Simulation summary

formula & space group & case & functional & remark & computed VBM–CBM gap [eV] & lab value \\
\hline
CaMg$_{3}$F$_{8}$ & Pm$\bar{3}$m, No. 221 & - & PBE & - & 6.08 & - \\
TiSiO$_{4}$ & P2, No. 3 & - & PBEsol & - & 4.00 & - \\
rhombohedral SbI3 & R-3 & - & rev-vdW-DF2 & - & 1.98 & band gap 2.3 eV \\
MgHgZnTe$_{3}$ (11$\bar{2}$0) surface & P3m1, No. 156 & 6.7 Å thin film & HSE06 & - & 2.29 & - \\
InSe & R3m & - & HSE06@PBE & - & 0.89 & band gap 1.25 eV (γ, single crystal, 298 K, PL peak energy, exfoliated multilayer flake about 20 nm thick, photoluminescence) \\
Cs$_{2}$TlFeF$_{6}$ & Fm$\bar{3}$m, No. 225 & - & PBE & doubtful & 1.08 & - \\
berndtite (SnS$_{2}$) & P$\bar{3}$m1, No. 164 & atomically thin sheet, thickness 1 layer & PBE0@PBE & - & 3.00 & SnS2 (P-3m1): band gap 2.27 eV (monolayer) \\
InAlO3 & Cm & - & HSE06 & - & 3.66 & - \\
ScAu$_{2}$ & - & film with its surfaces parallel to the (001) planes, ~13 Å thick, outermost Au replaced by Li & PBE & - & 0.00 & - \\
HfZrS3Se & Pm & sheet, 1 layer & PBE0@PBE & - & 2.39 & - \\
TiMo (100) surface & Cmmm, No. 65 & 7.9 Å thin film & PBE+rVV10L & - & 0.00 & - \\
Hf$_{2}$ZrSnO$_{8}$ & I$\bar{4}$2m, No. 121 & - & mBJ & - & 4.98 & - \\
Hf3TaSSe7 & Cm & sheet, 1 layer & PBE & - & 0.00 & - \\
LaLuO3 & P3m1 & (11-20) surface, 3.8 Å film & HSE06@PBE & - & 4.44 & LaLuO3 (Pnma): optical gap 5.6 eV (at an unstated temperature, on a single crystal) \\
In$_{3}$AsSb$_{2}$ (11$\bar{2}$0) surface & P3m1, No. 156 & 9.0 Å thin film & LDA & - & 0.76 & - \\
Ga$_{3}$Sc$_{2}$AlP$_{3}$N$_{3}$ & Cm, No. 8 & - & r²SCAN+rVV10 & - & 1.67 & - \\
Hf$_{2}$VSe$_{6}$ & - & atomically thin sheet & MS2 & - & 0.00 & - \\
C54 TiSi2 & Fddd & (001) surface, 4.3 Å film & revPBE & - & 0.00 & bulk TiSi2 (Fddd): band gap 0 eV (a metal, no gap) \\
PAsO4 & Pnma & sheet, 2 layers & HSE06@PBE & - & 6.13 & - \\
LiAlF$_{4}$ & - & film with its surfaces parallel to the (110) planes, ~9 Å thick, outermost F replaced by Br & PBE & - & 4.63 & - \\
cubic Ag$_{2}$O (111) surface & - & 5.4 Å thin film & HSE06+D3(BJ)-ATM & - & 1.67 & bulk Ag2O (Pn-3m): band gap 1.2 eV (300 K) \\
ordered NbTe$_{1.5}$S$_{0.5}$ & - & atomically thin sheet & HSE06 & - & 0.00 & - \\
chalcopyrite MgSiN$_{2}$ (110) surface & - & 8.2 Å thin film & PBE & - & 2.45 & bulk MgSiN2 (Pna21): band gap 5.6 eV (X-ray emission and absorption) \\
CaSnO$_{3}$ & I4/mcm, No. 140 & - & PBEsol+U & - & 2.03 & CaSnO3 (orthorhombic perovskite, Pnma): band gap 4.4 eV \\